Crystal & Symmetry & Case & Theory & Theoretical min. direct gap [eV] & lab value \\
\hline
lead hafnate (PbHfO$_{3}$) & Ima2, #46 & strained +3% in shear between [001] and [010] & PBE0 & 4.062 & unstrained PbHfO3 (perovskite, Pbam): band gap = 3.4 eV (optical measurement) \\